With PET-MAD-S 1.6 (machine-learned potential), we obtain for ZrTi<sub>2</sub>N<sub>3</sub> [Immm] a wavenumber of the lowest-lying optical phonon at the Brillouin zone centre (negative if imaginary) of 183.1 1/cm. With SevenNet-0 (machine-learned potential), we obtain for a (1 1 0) slab of Ba<sub>3</sub>ZnP<sub>2</sub>S [P4/mmm] (t<sub>film</sub> = 13.2 Å) a surface energy of 0.27 J m-2. With RPBE, we obtain for a (0 0 1) slab of VO<sub>2</sub>(R) (t<sub>film</sub> = 4.3 Å) (remark: doubtful: it includes the strain energy of another functional's geometry) a surface energy of 1.18 J m-2. With HSE06, we obtain for Ti substituting for Sc (4-fold site) in ScAlO3 [Cm] (16.7% Ti) a calculated largest energy gap near the Fermi level of 2.973 eV, a calculated E<sub>LUMO</sub> − E<sub>HOMO</sub> of 2.463 eV, a net spin magnetic moment per cell of 1 Bohr magnetons and a largest local spin magnetic moment μ<sub>spin</sub> of 0.747 Bohr magnetons. With PBE, we obtain for rhombohedral BaTiO<sub>3</sub> a cell length a of 5.727 Å, a c of 7.070 Å, a ρ of 5.786 g/cm³, a mean nearest-neighbor separation of 2.052 Å and an average distance from Ba to its 12 nearest neighbors of 2.874 Å. When it is measured, a = 5.656, c = 6.951 Å (rhombohedral, hexagonal axes). When BaTiO3 (tetragonal, P4mm) is measured, the density is 6.016 g/cm³ (powder, X-ray density, XRD Rietveld). Calculations on a (0 0 1) slab of MoCo<sub>2</sub>B<sub>4</sub> [Immm] (t<sub>film</sub> = 6.2 Å) with r2SCAN yield a work function φ of 5.10 eV. With HSE06, we obtain for a (1 0 0) slab of rutile GeO<sub>2</sub> (t<sub>film</sub> = 4.5 Å) a calculated band gap of 4.10 eV. As measured, bulk GeO2 (rutile, P42/mnm) has a band gap of 4.68 eV (10 K, optical absorption). Calculations on the V<sub>Yb</sub><sup>0</sup> defect in YbC<sub>6</sub> [P6<sub>3</sub>/mmc] (56-atom simulation cell) with r2SCAN yield a density of states N(E) averaged over approximately E<sub>F</sub> ± 0.4 eV of 0.292 states/eV per atom. Calculations on a neutral Sn vacancy in SnPb3Se4 [Pm-3m] (32-atom cell, from the pure elements) with RPBE yield a defect formation enthalpy ΔH<sub>f</sub> of 1.54 eV. Calculations on Ga substituting for Zn (site 1 of 2) in MgZnTe2 [R3m] (1 in 8) with r2SCAN (remark: doubtful: the moment doesn't fit the electron count, so bands are partly filled on this k-mesh) yield a net spin magnetic moment per cell of 0.596 Bohr magnetons and a largest local spin magnetic moment μ<sub>spin</sub> of 0.139 Bohr magnetons. Calculations on the Co<sub>In</sub> defect in ordered Sc<sub>0.5</sub>In<sub>0.5</sub>N [P4/mmm] (substitution level 1/8) with PBE (remark: doubtful: it includes the strain energy of another functional's geometry) yield a substitutional energy of 0.70 eV. With r2SCAN, we obtain for the F<sub>O</sub> defect in ScSbO<sub>4</sub> [I-4] (6.25% F-doped) a net spin magnetic moment per cell of 1 Bohr magnetons and a largest local spin magnetic moment μ<sub>spin</sub> of 0.221 Bohr magnetons. With AM05, we obtain for the Li<sub>i</sub><sup>0</sup> defect in BiFe<sub>2</sub>AlO<sub>6</sub> [R3] (40-atom simulation cell) a net spin magnetic moment per cell of 1 Bohr magnetons and a largest local spin magnetic moment μ<sub>spin</sub> of 3.691 Bohr magnetons. Calculations on a (0 1 0) slab of In<sub>3</sub>AlGaN<sub>2</sub>As<sub>3</sub> [Cm] (t<sub>film</sub> = 3.9 Å) with r2SCAN (remark: doubtful: it includes the strain energy of another functional's geometry) yield a surface energy of 0.43 J m-2. Calculations on a (11-20) slab of In<sub>3</sub>PAs<sub>2</sub> [P3m1] (t<sub>film</sub> = 4.3 Å) with PBE+D3(BJ) yield a calculated direct band gap of 1.914 eV. Experimentally, bulk In3PAs2 (alloy, F-43m) has a band gap of 0.7 eV (0 K, transmission edge and photoluminescence). With PBEsol, we obtain for a (11-20) slab of ordered CaCl<sub>1.5</sub>Br<sub>0.5</sub> [P-6m2] (t<sub>film</sub> = 9.4 Å) a surface energy of 0.11 J m-2. With LDA, we obtain for a 2D slab of WMoS<sub>2</sub>Te<sub>2</sub> [Cm] (2L) an E<sub>vac</sub> − E<sub>CBM</sub> of 4.15 eV. Calculations on the (110) surface of SnSiC2 [I-42d] (10.1 Å film) with PET-OMat-S (machine-learned potential) yield a surface energy of 2.23 J m-2. With r2SCAN, we obtain for bcc Ta a density of states N(E) averaged over approximately E<sub>F</sub> ± 0.2 eV of 1.233 states/eV per atom and an average Fermi velocity of 6.312 10⁵ m/s. Calculations on HfN [P6<sub>3</sub>/mmc] with PBE yield a mean atomic volume of 11.7 Å³ per atom. Measurements on HfN (Fm-3m) find a volume of 11.53 Å³/atom (diffraction). With PBE, we obtain for a (0 1 0) slab of GaAlAsP [Cm] (t<sub>film</sub> = 5.9 Å) an E<sub>vac</sub> − E<sub>CBM</sub> of 4.92 eV. With rev-vdW-DF2, we obtain for the Br<sub>Se</sub> defect (next to 3 Zr) in ordered Hf<sub>0.5</sub>Zr<sub>0.5</sub>Se<sub>2</sub> [P-3m1] (biaxial ε<sub>∥</sub> = +1.5% on (0001), 6.25% Br) a calculated largest energy gap near the Fermi level of 0.312 eV and a calculated E<sub>LUMO</sub> − E<sub>HOMO</sub> of 0.000 eV. Calculations on the V<sub>In</sub><sup>0</sup> defect in ordered Sc<sub>0.75</sub>In<sub>0.25</sub>N [Cmmm] (32-atom host supercell, chemical potentials taken from the elemental phases) with PBE (remark: doubtful: it includes the strain energy of another functional's geometry) yield a defect formation enthalpy ΔH<sub>f</sub> of 4.29 eV. Calculations on the Sb<sub>Te</sub> defect (next to 6 Sn) in Sn<sub>3</sub>PbTe<sub>4</sub> [Pm-3m] (substitution level 1/16) with PBE (remark: doubtful) yield a substitutional energy of 0.65 eV. With rSCAN, we obtain for ordered AlSb<sub>0.25</sub>As<sub>0.75</sub> [P-43m] a hole effective mass (harmonic mean over directions) of 0.233 mₑ, a frequency of the highest optical mode at Γ in the computed cell of 394.3 1/cm and an enthalpy of mixing ΔH<sub>mix</sub> from the F-43m end members AlAs and AlSb of 32.55 meV/atom. With rVV10, we obtain for the F<sub>O</sub> defect (site 4 of 4) in Y<sub>2</sub>TaNbO<sub>8</sub> [C2] (substitution level 1/16) a net spin magnetic moment per cell of 1 Bohr magnetons and a largest local spin magnetic moment μ<sub>spin</sub> of 0.559 Bohr magnetons. Calculations on the (100) surface of CaC2-type LuC2 [I4/mmm] (5.3 Å film) with PBEsol yield a density of states N(E) averaged over approximately E<sub>F</sub> ± 0.2 eV of 0.313 states/eV per atom. With PBE, we obtain for Zr<sub>4</sub>C<sub>3</sub>N [Pm-3m] a density of states N(E) averaged over approximately E<sub>F</sub> ± 0.4 eV of 0.217 states/eV per atom. Calculations on ZrSiC<sub>2</sub> [R3m] with PBE yield an electron effective mass of 0.49 mₑ. Calculations on a (1 0 0) slab of ordered Sn<sub>0.5</sub>Ge<sub>0.5</sub>O<sub>2</sub> [P-42<sub>1</sub>m] (t<sub>film</sub> = 7.0 Å) with HSE06 yield a calculated band gap of 3.13 eV. With PBE, we obtain for the (10-10) surface of RbMnBr3 [P63/mmc] (6.6 Å film) a net magnetic moment μ of 1.00 Bohr magnetons per atom. Calculations on a (1 1 0) slab of PdAsSe [P2<sub>1</sub>3] (t<sub>film</sub> = 4.3 Å) with r2SCAN yield a calculated direct band gap of 0.282 eV.